Calculations on Sn4Fe3Ru (R3) with PET-OMat-S (machine-learned potential) yield a lowest optical phonon frequency at Γ (imaginary shown as negative) of 68.11 cm^-1.

Calculations on MgZrRuSn (F-43m) with GGA-PBEsol yield an electronic density of states near the Fermi level (within about 0.2 eV) of 0.453 states/eV per atom and an average band velocity magnitude at EF of 3.384 10⁵ m/s.

With GGA-PBEsol, we obtain for CrTiHfN3 (P3m1) (+2.4% uniaxial strain along [0001]) an average transverse strain of -0.607 %.

Calculations on WBi2O6 (Aea2) with GGA-PBEsol (remark: doubtful) yield a CBM effective mass of 1.56 m_e.

Calculations on L10 PtNi with GGA-PBEsol yield a single-crystal elastic constant C13 of 199.3 GPa, a single-crystal elastic constant C33 of 306.3 GPa, a single-crystal elastic constant C44 of 136.4 GPa, a maximum spin magnetic moment on a single atom of 0.645 μB, an aggregate shear-wave velocity VS of 2.507 km s⁻¹ and a Debye temperature from elastic constants of 357.1 K. In experiments on Ni0.5Pt0.5 (alloy, Fm-3m), the ordered moment is 0.28 μB (for Ni, magnetic diffuse neutron scattering).

Calculations on calcite-type GaBO3 (-1.2% equibiaxial strain in (0001)) with r²SCAN yield a total energy per atom referenced to zero strain of 4.461 meV atom⁻¹ and an average in-plane stress (tensile positive) of -6.649 GPa.

With PBE+D3(BJ), we obtain for In3Se2S (Cm) a volume per atom of 28.3 Å^3/atom.

Calculations on AlMo4Mg (C2/m) (-2.4% equibiaxial strain in (001)) with r²SCAN yield a volume per atom of 15.7 Å^3/atom.